Computed values

Calculations on AlCu [Cm, #8] with r2SCAN yield a unit-cell edge length a of 9.349 Å, a unit-cell parameter b of 2.775 Å, a c of 6.291 Å, a ρ$_{calc}$ of 5.727 g/cm3, a mean nearest-neighbour distance of 2.538 Å and a conventional unit cell angle β of 105.2 °. When AlCu (body-centered orthorhombic) is measured, the density is 5.13 g/cm³.
Calculations on Ca2AuCuP2 [P-6m2] (+0.5% biaxial strain in the (10-10) plane) with v2-sregTM yield an electronic density of states near the Fermi level (within about 0.2 eV) of 0.211 states/eV per atom.
Calculations on SrCaSc$_4$O$_8$ [F-43m, #216] (+2.25% (110) biaxial strain, out-of-plane dimension fixed) with HSE06 yield a calculated E$_g$ of 5.35 eV.
Calculations on VPdGa$_2$ [P4/mmm, #123] with LDA yield a V/N of 13.6 Å^3/atom.
With SevenNet-l3i5 (machine-learned potential), we obtain for Ba2TlNbO6 [Fm-3m] (remark: without LO-TO splitting) a highest phonon wavenumber at q = 0 (without LO–TO splitting) of 740 cm-1.
With MACE-MPA-0 (machine-learned potential), we obtain for MgTiO$_3$ [Cmc2$_1$, #36] (remark: without LO-TO splitting) a highest phonon wavenumber at q = 0 (without LO–TO splitting) of 713 cm-1. Experimentally, MgTiO3 (R-3) has a highest zone-centre phonon of 714 cm⁻¹ (powder, 293 K, Raman spectroscopy).
Calculations on Hf$_4$Ta$_4$SiGe$_3$ [Amm2, #38] with HSE06 yield a calculated E$_g$ of 0.00 eV.
Calculations on W$_5$Mo [Cmmm, #65] with HSE06 yield a V/N of 15.7 Å^3/atom.
Calculations on Ba$_3$TiSe$_5$ [I4/mcm, #140] (fixed Ba$_3$SiSe$_5$ cell) with HSE06 yield a calculated minimum direct band gap of 1.779 eV.
With r2SCAN, we obtain for SrMgPO$_4$F [C2/c, #15] a formation enthalpy of -3.22 eV/atom.
With LDA, we obtain for IrRhCdPb [F-43m] a V/N of 16.8 Å^3/atom.
With r2SCAN+rVV10, we obtain for WMoTeSe$_3$ [Pm, #6] an electron effective mass m* of 0.65 m_e.
With OFR2, we obtain for NiAu$_7$ [Fm-3m, #225] an electronic density of states near the Fermi level (within about 0.2 eV) of 0.395 states/eV per atom.
Calculations on Mg$_3$CaO$_4$ [Pmmm, #47] with BLYP+D3 yield a formation enthalpy of -3.12 eV/atom.
Calculations on MgSiO3 [R32] with PBEsol+D3(BJ) (remark: doubtful: it includes the strain energy of another functional's geometry) yield a formation enthalpy of -2.84 eV/atom. When MgSiO3 (α1) is measured, the formation enthalpy is -1548.9 kJ/mol (298 K).
With r2SCAN, we obtain for Ga7PAs4Sb2 [R3m] a formation enthalpy of -0.36 eV/atom.